A substitutional Bi impurity at the As site in BaNbNiAs₂ (barium niobium nickel arsenide) in I4̄m2 (1 of 10 replaced) was studied in optPBE-vdW, where its mean density of states in a window of roughly ±0.4 eV centred on EF equals 0.720 states/eV per atom.
Rh substituting for Co (site 2 of 3) in La2Co3RuGe4 in C222 (1 in 9) was studied in r²SCAN, where its unit cell dimension a equals 5.898 Å, its b-axis length equals 5.907 Å, its unit cell dimension c equals 10.19 Å, its ⟨d⟩ from the doped site to its 4 NNs equals 2.444 Å and its lattice volume change on a per-atom basis equals 0.789 %.
Within r²SCAN+rVV10, ordered In₀.₇₅Ga₀.₂₅Te₀.₇₅S₀.₂₅ in Cm is found to have a calculated HOMO-LUMO gap of 0.000 eV.
A substitutional Sn impurity at the Ta site in β-Li₃O₄Ta (1 of 4 replaced) was studied in r²SCAN+D3(BJ)-ATM, where its total spin magnetic moment of the cell equals 1 μ_B and its largest single-site spin moment (m_max) equals 0.352 μ_B.
Pt substituting for Rh in MnRh2S4 in I41/amd (1 in 8) was studied in HSE, where its calculated width of the largest electronic gap close to EF equals 1.252 eV and its calculated HOMO-LUMO gap equals 0.000 eV.
The (100) face of CuOSeY in P4/nmm (9.6 Å thin film) was studied in HISS, where its electron affinity (EA) equals 2.4 eV.
Within GGA-PBEsol, Mg₆IrPd₂ intermetallic in P3̄m1 is found to have a lowest q = 0 optical phonon frequency ν_opt (minus sign if imaginary) of 65.02 cm^-1.
ordered La₄As₂.₅P₀.₅ in I4̄ was studied in TM, where its mean density of states in a window of roughly ±0.4 eV centred on EF equals 0.850 states/eV per atom.
As₂Ga₄NP in Amm2 was studied in GGA-PBEsol, where its mean density of states in a window of roughly ±0.4 eV centred on EF equals 0.137 states/eV per atom.
Within r²SCAN, TaWSi2C4 in Cm is found to have a mean density of states in a window of roughly ±0.4 eV centred on EF of 0.278 states/eV per atom.
Within GGA-PBEsol, a substitutional Ta impurity at the Zn site in wurtzite SeZn (Ta doping level: 12.5%) is found to have a total spin magnetic moment of the cell of 2.907 μ_B and a largest single-site spin moment (m_max) of 1.353 μ_B.
Ca4AlGa3As4O4 in Cm was studied in GGA-PBEsol, where its average volume per atom equals 19 Å³ per atom.
Within GGA-PBEsol, a substitutional P impurity at the N site (next to 4 Ga) in ordered In₀.₆Ga₀.₄N in I4̄m2 (1 of 25 replaced) is found to have a calculated HOMO-LUMO gap of 0.035 eV.
A neutral Mg-site vacancy (site 1 of 2) in Mg₂S₅SeZn₄ in Cm (36-atom supercell) was studied in HISS (remark: doubtful), where its total spin magnetic moment of the cell equals 2 μ_B.
Within r²SCAN+SOC, Ag substituting for Ti in Hf3Ti2C5 in C2/m (1 in 6) is found to have a mean density of states in a window of roughly ±0.4 eV centred on EF of 0.226 states/eV per atom.
The (11-20) surface of LiO in P-6m2 (4.7 Å film) was studied in r²SCAN+D4, where its surface energy γ equals 1.2 J/m².
Within r²SCAN+D3(BJ), a neutral Mo vacancy (next to 6 Se) in W2Mo2SSe7 in P3m1 (36-atom cell, from the pure elements) is found to have a ΔEf of 5.7 eV.
SrCa₂Te₃ (strontium calcium telluride) in Immm was studied in r²SCAN+D3(BJ), where its hole effective mass (harmonic mean over directions) equals 0.355 m₀.
In₅Bi intermetallic in R32 was studied in HSE, where its mean density of states in a window of roughly ±0.4 eV centred on EF equals 0.409 states/eV per atom.
Within HSE03, the (010) surface of B4P2AsSb in Cm (5.0 Å film) is found to have a valence band maximum below the vacuum level of 5.6 eV.
Within BEEF-vdW, Ga substituting for Zn (7-fold site) in La2Zn6Ge3 in P-62m (1 in 18) (remark: doubtful: it includes the strain energy of another functional's geometry) is found to have a ΔE_sub of 0.4 eV.
Within HISS, a substitutional Mg impurity at the Zn site in Cu₂ZnAl₂ intermetallic in P2/c (1 of 6 replaced) is found to have a mean density of states in a window of roughly ±0.4 eV centred on EF of 0.187 states/eV per atom.
Within HSE, a substitutional Ru impurity at the Ir site (site 1 of 3) in ordered LaIr₂In₀.₅Ga₁.₅ in P4̄m2 (Ru doping level: 12.5%) is found to have a mean density of states in a window of roughly ±0.4 eV centred on EF of 0.371 states/eV per atom.
Within r²SCAN, Mn2Cu2N in P4/mmm is found to have a mean density of states in a window of roughly ±0.4 eV centred on EF of 0.482 states/eV per atom, a near-EF spin polarization of -61.26 %, a largest single-site spin moment (m_max) of 3.999 μ_B and a ΔE_mix vs. Pm3̄m Cu₄N and Pm3̄m Mn₄N of 48.55 meV per atom.
Within r²SCAN, a substitutional Sb impurity at the Ge site (site 2 of 2) in Pd₂Ge (palladium germanide) in P31m (1 of 9 replaced) is found to have a ΔE_sub of 0.2 eV.
Within optB88-vdW, a (110) surface slab of MgY₂Ag intermetallic (thickness ≈ 10 Å, Au substituted for the outermost Ag) is found to have an electron work function of 3.8 eV.
AgAuNi₆In₂ intermetallic in Cm was studied in LDA, where its average volume per atom equals 13 Å³ per atom.
The (0001) face of VSn₂ intermetallic in P6₂22 (7.3 Å thin film) was studied in GGA-PBEsol, where its surface energy γ equals 1.1 J/m².
ordered Sn₁.₅Si₃.₅C in Cm was studied in GGA-PBEsol, where its average distance from C to its 4 nearest neighbors equals 1.959 Å.
SrMoO4 in P21/c was studied in HSE, where its average volume per atom equals 16 Å³ per atom. In experiments on SrMoO4 (I41/a), the volume is 14.71 Å³/atom (diffraction).
Within GGA-PBEsol, the (112̄0) face of UAuSn intermetallic in P6₃/mmc (7.5 Å thin film) is found to have a mean density of states in a window of roughly ±0.2 eV centred on EF of 1.472 states/eV per atom, a near-EF spin polarization of 63.60 % and a largest single-site spin moment (m_max) of 2.446 μ_B.
Hf₂TiNi intermetallic in P4/mmm was studied in PET-OMat-S (machine-learned potential), where its VRH shear modulus G equals 41.01 GPa, its Hill Young's modulus EH equals 110.5 GPa, its elastic stiffness coefficient c11 equals 179.8 GPa, its elastic stiffness coefficient c12 equals 77.89 GPa, its elastic stiffness coefficient c13 equals 108.7 GPa and its elastic stiffness coefficient c33 equals 136.4 GPa.